Tersoff (force field) run on Ge [Ia-3], -1% biaxial strain in the (111) plane finished: volume = 20.7 Å³/atom; vs experiment: unstrained Ge (Fd-3m): volume 22.63 Å³/atom (298 K, diffraction)
GFN1-xTB (tight binding) run on nevskite (BiSe) finished: volume = 26.7 Å³/atom; vs experiment: BiSe (Fm-3m): volume 26.87 Å³/atom (diffraction)